DFT results

| Compound | Symmetry | System | Method | Remark | Result | measured |
|---|---|---|---|---|---|---|
| ferroelectric LiNbO$_3$ | - | (10-10)-plane biaxial strain: -0.5% | GGA-PBEsol | without LO-TO splitting | highest phonon wavenumber at q = 0 (without LO–TO splitting) 880 1/cm | unstrained LiNbO3 (R-3): highest zone-centre phonon 738 cm⁻¹ (powder, Raman scattering) |
| CuPt-ordered InAlP$_2$ | R3m | pressurized to 1 GPa | GGA-PBEsol | - | average volume per atom 22.5 Å3/atom | - |